Calculated properties

Compound & Space group & System & Theory & Remark & Result & expt. \\
\hline
cubic V2CrFe & Fm-3m & - & r2SCAN meta-GGA & - & density of states within about 0.2 eV of the Fermi level 0.334 states/eV per atom; mean Fermi velocity 3.466 10⁵ m/s & - \\
rhombohedral In7PAs6 & R3m & at 6 GPa & HISS+SOC & - & volume 25.4 Å³ per atom & - \\
tetragonal GaAl4N5 & I4/m & uniaxially strained by +1.5% along [001], zero transverse strain & DD-r²SCANH & - & computed band gap 5.25 eV & - \\
ScGaAl2N4 & Pmm2 & +1% biaxial strain in the (001) plane & mBEEF & - & computed band gap 3.19 eV & - \\
IrGaS & Pmn21 & - & TASK & - & hole mass (harmonic mean over directions) 0.337 m_e & - \\
monoclinic Mg2CdHgSe4 & Pm & (100) plane strained biaxially by +1.5% & HSE06 hybrid DFT & - & computed band gap 1.73 eV & - \\
tetragonal Al2Zr2Zn & I4/mmm & - & GGA-PBEsol & without LO-TO splitting & top optical phonon 310 cm⁻¹ & - \\
rhombohedral SrSnSe2 & R-3m & - & GGA-PBEsol & - & hole mass (harmonic mean over directions) 0.300 m_e & - \\
trigonal CdZn2S3 & P3m1 & at 1.5 GPa & QSGW & - & computed band gap 3.35 eV & - \\
trigonal NbMoSe3Te & P3m1 & (0001) plane strained biaxially by -3% & HSE06+D3(BJ) & - & computed band gap 0.00 eV & - \\
monoclinic Sr2HgO2Cl2 & C2/m & (001) plane strained biaxially by -0.5% & GGA-PBEsol & - & energy relative to the unstrained cell 0.096 meV/atom; mean in-plane stress, positive in tension -0.149 GPa & - \\
rhombohedral SrLiCu2 & R-3m & - & HSE06 hybrid DFT & - & computed band gap 0.00 eV & - \\
Ag3Cd2BiO6 & C2/m & -1% biaxial strain in the (010) plane & GGA-PBEsol & - & density of states within about 0.4 eV of the Fermi level 0.239 states/eV per atom; energy relative to the unstrained cell 1.986 meV/atom; mean in-plane stress, positive in tension -2.063 GPa & - \\
orthorhombic W2IrNi & Pmm2 & -3% uniaxial deformation along [100] & r2SCAN meta-GGA & - & lattice constant a 2.646 Å; lattice constant b 4.373 Å; lattice constant c 4.799 Å; density 18.50 g/cm³; mean distance to the nearest neighbour 2.646 Å; shortest distance from W to its first shell of neighbours 2.646 Å & - \\
orthorhombic TiIr & Cmmm & (001) plane strained biaxially by +1.5% & GGA-PBEsol & - & lowest optical phonon at the zone centre (negative if imaginary) 96.23 cm⁻¹ & - \\
rhombohedral magnesium telluride & R-3m & +1% uniaxial deformation along [11-20] & HSE06+D3 & - & volume 33.0 Å³ per atom & unstrained MgTe (P63mc): volume = 32.42 Å³/atom (diffraction) \\